Fe3AlGe [R-3m] by HSE06 (remark: doubtful: it includes the strain energy of another functional's geometry) -> E_form 0.0 eV/atom
Hf2TaC2N [P3m1, no. 156], (11-20)-oriented surface, 6.4 Å thick film by PBEsol -> surface energy σ 3.4 J/m²
CrGaSe3 [Cmc2_1, no. 36] by PBEsol+DMFT -> computed energy band gap 0.9 eV
RhPt2Bi4 [C2/m, no. 12], (001)-oriented surface, 18.2 Å thick film by HSE06 -> vacuum work function 4.3 eV
InSb2Se [P-1, no. 2] by sX-LDA -> computed Eg (direct) 0.941 eV
KBa2BiO5 [Immm], (010) surface, 12.9 Å film by PBEsol -> ionization potential (IP) 4.9 eV
TaCo2Ni, (0001) surface slab, about 12 Å thick, orientation given in the ordered crystal's axes, with ruthenium in place of the outermost cobalt by HSE06 -> mean density of states in a window of roughly ±0.2 eV centred on EF 0.641 states/eV per atom
černýite (Cu2CdSnS4) by HISS (remark: doubtful) -> computed maximum gap around the Fermi energy 1.480 eV [experiment: optical gap 1.37 eV]
Pd2AuIn2, (100) surface slab, about 11 Å thick, orientation given in the ordered crystal's axes, with antimony in place of the outermost indium by PBEsol -> avg. NN distance rNN 2.712 Å, geometric thickness (center to center of the outermost atoms) 9.619 Å, shortest interatomic distance between a substituted site and the remainder of the film 2.730 Å
V3P [Pm-3n, no. 223], arsenic-on-phosphorus substitution (As_P), 1 of 8 replaced by r2SCAN -> cell parameter a 4.613 Å, mean dopant-site bond length (CN = 12) 2.610 Å, relative change in volume per atom 0.884 %
TiRu2Si [Fm-3m, no. 225], (110)-oriented surface, 18.9 Å thick film by HISS -> computed energy band gap 0.0 eV [experiment: bulk TiRu2Si (Fm-3m): band gap 0.24 eV (polycrystal)]
Pd2Au3In8 [Cmmm, no. 65], (100)-oriented surface, 9.2 Å thick film by WC (remark: doubtful: it includes the strain energy of another functional's geometry) -> surface energy σ 0.7 J/m²
Al2C [P63/mmc] by HSE06 -> computed energy band gap 0.4 eV
AuPSe4 [P-1, no. 2], bismuth-on-selenium substitution (BiSe) (site 3 of 4), 1 of 24 replaced by r2SCAN+D3(BJ) -> cell parameter a 5.943 Å, unit-cell edge length b 7.351 Å, c lattice constant 8.069 Å, mean dopant-site bond length (CN = 2) 2.714 Å, relative change in volume per atom -1.118 %
CrPd12Sn3 [P4/mmm, no. 123], indium-on-tin substitution (InSn) (site 1 of 2), 1 of 6 replaced by r2SCAN -> substitution energy E_sub 0.0 eV
Sn2TiO4 [P4_2/mbc, no. 135], hydrogen-on-oxygen substitution (HO) (next to 1 Sn and 2 Ti), 1 of 16 replaced by PBEsol (remark: doubtful: the moment doesn't fit the electron count, so bands are partly filled on this k-mesh) -> net spin magnetisation per cell 0.555 μ_B, highest spin moment of any atom 0.248 μ_B